Computed values

[HSE06] Ta2MgN3 (P6_3/mcm): theoretical direct gap Eg^dir = 0.16 eV
[HSE06] NaCa2NiCl3 (P4/mmm): theoretical direct gap Eg^dir = 2.11 eV
[HSE06] AlBe3N3 (P6_3/mmc): theoretical direct gap Eg^dir = 6.89 eV
[HSE06] Be4Se3S (I-42m): theoretical direct gap Eg^dir = 3.56 eV, calculated density = 3.88 g/cm³, E_hull (compound itself excluded from the hull) = 9 meV/atom
[HSE06] SnCs3F5 (Ibam): theoretical direct gap Eg^dir = 3.05 eV, theoretical Eg (with SOC) = 3.05 eV
[HSE06] Ni2Sr3O6 (R-3c): theoretical direct gap Eg^dir = 2.97 eV
[r2SCAN+rVV10] Cs4Te3Se (Cmmm): theoretical direct gap Eg^dir = 0.86 eV
[HSE06] Al3GaN4 (Cm): theoretical direct gap Eg^dir = 4.92 eV; vs measured: Al0.75Ga0.25N (alloy, wurtzite, P63mc): band gap = 5.25 eV (film, 300 K, deep-UV photoluminescence)